First-principles data

Task: estimate the revPBE result for hexagonal CaZnOS (P6₃mc).
Answer: volume 18.2 Å3/atom

Q: What does r²SCAN0 give for tetragonal La₄InSbS₉ (P4₁2₁2)?
A: The calculated bandgap is 4.17 eV.
In experiments on it, the optical gap is 2.07 eV.

Task: estimate the BLYP result for cubic SiB₆.
Answer: formation energy 0.40 eV per atom
As measured, SiB6 (phase not stated) has a formation enthalpy of -117 kJ/mol.

Task: estimate the vdW-DF2 result for orthorhombic BaHgSe₂ (Pmc2₁).
Answer: formation energy -1.15 eV per atom

Task: estimate the PET-OMat, harmonic, on a structure that the potential relaxed and DFT didn't result for hexagonal Be (P6₃/mmc) (remark: without LO-TO splitting).
Answer: top zone-centre optical mode 726 cm^-1

Q: What does evGW0 give for Li2SO4·H2O (P21) (on the r2SCAN structure)?
A: The calculated bandgap is 10.20 eV.

Task: estimate the r²SCAN+rVV10 result for rhombohedral CrBr₃ (R3̄).
Answer: length of lattice vector a 6.326 Å and lattice parameter c 18.326 Å
In the lab, CrBr3 (R-3) shows a = 6.302, c = 18.332 Å (rhombohedral BiI3 type, 300 K, hexagonal setting, powder diffraction).

Task: estimate the BLYP result for Nb₂SnC MAX phase.
Answer: modulus of elasticity in shear (isotropic) 64.8 GPa, aggregate Young's modulus 168 GPa, effective isotropic Poisson ratio 0.295, C11 209 GPa, C12 80.0 GPa and C13 110 GPa
When it is measured, the Young's modulus is 216 GPa (211 MAX phase).